DFT results

In2O(PO4) (space group P-1) by HSEsol => formation energy from the elements -2.02 eV/atom
ClF71Se12 (space group P1) by optB86b-vdW => formation energy from the elements -1.65 eV/atom
Cr2Ge3Ti3 (space group P63/mcm) by DFT-PBEsol => formation energy from the elements -0.54 eV/atom
Ba3Cu11 (space group Immm) by r²SCAN+rVV10 => formation energy from the elements 0.03 eV/atom
Al4Cu8In4OTe15 (space group P1) by HSEsol => formation energy from the elements -0.48 eV/atom
O4SeSr (space group P21/c) by DFT (r2SCAN) => formation energy from the elements -1.86 eV/atom; vs lab value: formation enthalpy -1143 kJ/mol (298 K)
Cu72InSi23 (space group P-6m2), no spin by DFT (r2SCAN) => formation energy from the elements -0.05 eV/atom
IrSr2 (space group P-3m1) by optB86b-vdW => formation energy from the elements 0.03 eV/atom
CdCu2Se2SnTe2 (space group Fmm2) by DFT (r2SCAN) => formation energy from the elements -0.35 eV/atom
BaHgSe2 (space group Pmc21) by DFT (r2SCAN) => formation energy from the elements -1.37 eV/atom
K6O7Ti2 (space group P21/c) by DFT (r2SCAN) => formation energy from the elements -2.42 eV/atom
TmBiPo3 (space group R3m) by r²SCAN+rVV10 => formation energy from the elements -0.71 eV/atom
NaSc3S4 (space group P63/mmc) by DFT (r2SCAN) => formation energy from the elements -2.05 eV/atom
Zr2ZnSn3 (space group Pmma), no spin by DFT (r2SCAN) => formation energy from the elements -0.39 eV/atom
AsSe4Y5 (space group Immm) by DFT (r2SCAN) => formation energy from the elements -2.00 eV/atom
Ag5Li2Mg2 (space group I4/mmm) by DFT (r2SCAN) => formation energy from the elements -0.16 eV/atom
Co3Pt7 (space group C2/m) by r²SCAN+rVV10 => formation energy from the elements -0.12 eV/atom
AgCdCuS4Si (space group I-4) by DFT (r2SCAN) => formation energy from the elements -0.60 eV/atom
Cs4ZrTe4 (space group P-1) by r²SCAN+rVV10 => formation energy from the elements -1.28 eV/atom
Ag2In3 (space group P-3m1) by DFT (r2SCAN) => formation energy from the elements 0.00 eV/atom
O48SiSn8Ti15 (space group C2) by r²SCANh => formation energy from the elements -2.79 eV/atom
layered LiCoO2 (space group R-3m) by DFT (r2SCAN) => formation energy from the elements -1.75 eV/atom; vs lab value: formation enthalpy -679.6 kJ/mol, or -1.761 eV/atom (powder, 300 K)
GeLuRh (space group Pnma) by DFT (r2SCAN) => formation energy from the elements -1.04 eV/atom
CGeTi3 (space group Cmcm) by DFT (r2SCAN) => formation energy from the elements -0.86 eV/atom
Sr3AlO (space group Pm-3m) by DFT (r2SCAN) => formation energy from the elements -1.27 eV/atom
BaGaN (space group P4/nmm) by hybrid DFT (HSE06) => formation energy from the elements -0.44 eV/atom
Co47Ga16Sb (space group Fmm2) by DFT (r2SCAN) => formation energy from the elements -0.07 eV/atom
ReB2-type WB2 (space group P63/mmc), no spin by DFT (r2SCAN) => formation energy from the elements -0.37 eV/atom
pseudobrookite-type O5Ti3 by DFT (r2SCAN) => formation energy from the elements -3.23 eV/atom; vs lab value: O5Ti3 (α): formation enthalpy -2460 kJ/mol (298 K)
Ag3La2 (space group Cmcm) by DFT (r2SCAN) => formation energy from the elements -0.27 eV/atom
CrRh7Se36Cl24 (space group P1) by r²SCAN+rVV10 => formation energy from the elements -0.50 eV/atom
N3YZr2 (space group P-3m1) by DFT (r2SCAN) => formation energy from the elements -1.96 eV/atom